Task: estimate the PET-OMAD-S (machine-learned potential) result for fcc copper (biaxially strained by +1% in the (001) plane).
Answer: energy relative to the unstrained cell 0.820 meV/atom and mean in-plane stress, positive in tension 1.101 GPa

Task: estimate the PBE result for AlYPAs (space group R3m).
Answer: electron effective mass 0.17 electron masses

Q: What does PBEsol give for Fe2AsBr (space group P-6m2) (nonmagnetic calculation)?
A: The lattice constant a is 3.504 Å, the density is 7.497 g/cm³ and the mean distance to the nearest neighbour is 2.408 Å.

Q: What does PBE give for a sheet of SnMoS4 (+1% biaxial strain in its plane)?
A: The density of states within about 0.2 eV of the Fermi level is 0.396 states/eV per atom, the energy relative to the unstrained cell is 1.805 meV/atom and the mean in-plane stress, positive in tension is 0.827 N/m.

Q: What does PET-OMAD-S (machine-learned potential) give for Mo5Ti3CN7 (space group Cm)?
A: The lowest optical phonon at the zone centre (negative if imaginary) is -109.1 cm⁻¹.

Q: What does PBEsol give for Hf4TaC5 (space group R-3m) (+2% biaxial strain in the (10-10) plane, other dimensions held)?
A: The calculated band gap is 0.00 eV.

Task: estimate the PBE result for wurtzite indium nitride (remark: doubtful).
Answer: shear modulus (Hill average) 52.25 GPa, Young's modulus (Hill average) 137.2 GPa, elastic constant C11 198.8 GPa, elastic constant C12 95.04 GPa, elastic constant C13 76.38 GPa and elastic constant C33 207.9 GPa
Experiment gives InN (P63mc) a C12 of 104 GPa (298 K). Experiment gives InN (P63mc) a C11 of 225 GPa (film, grazing-incidence inelastic x-ray scattering), a C13 of 108 GPa (film, grazing-incidence inelastic x-ray scattering) and a C33 of 265 GPa (film, grazing-incidence inelastic x-ray scattering).

Q: What does PBE give for AlGa2PSb2 (space group Imm2) (in the unit cell of Ga2AlAsSb2)?
A: The mean distance to the nearest neighbour is 2.595 Å and the mean distance from the P site to its 4 nearest neighbours is 2.511 Å.